Computed values

Formula & Space group & Theory & Remark & net magnetic moment μ [μB per atom] & lab value \\
\hline
orthorhombic lanthanum gallate & Pnma & HSE06 & - & 0.00 & - \\
Sn$_2$Th$_3$Ca$_4$As$_8$ & R$\bar{3}$m & r2SCAN+rVV10 & - & 0.00 & - \\
Ni$_6$Bi$_4$O$_{19}$ & I23 & r2SCAN & - & 0.07 & - \\
YCo4B & P6/mmm & r2SCAN & the magnetic order is undecided & 0.75 & saturation moment per atom = 0.47 μB (4.2 K, magnetization isotherms up to 9 T) \\
NbMgO$_3$ & P$\bar{1}$ & r2SCAN & - & 0.00 & - \\
vanadium monoxide & Pm$\bar{3}$m & r2SCAN & - & 0.04 & - \\
rubidium tantalate & P6$_3$/mmc & r2SCAN & - & 0.00 & - \\
Au$_4$Cu$_4$Te & P4/nmm & r2SCAN & - & 0.00 & - \\
Sc$_{14}$K$_4$S$_{21}$ & C2/m & PBEsol & - & 0.00 & - \\
MgBa$_2$H$_6$ & P$\bar{3}$m1 & r2SCAN+rVV10 & - & 0.00 & - \\
Sc3ZrNbSnB8Bi & P3m1 & r2SCAN & - & 0.00 & - \\
ZnMn$_2$W & Fm$\bar{3}$m & PBEsol & - & 0.48 & - \\
Ti$_8$NiO$_{18}$ & C2/m & r2SCAN & - & 0.00 & - \\
GaRb$_2$Sb$_2$ & Pnma & r2SCAN+rVV10 & - & 0.00 & - \\
Pt$_2$CoO & C2/m & r2SCAN & - & 0.00 & - \\
Au$_2$Ir$_4$Sc$_5$K & P4/mmm & PBEsol & - & 0.00 & - \\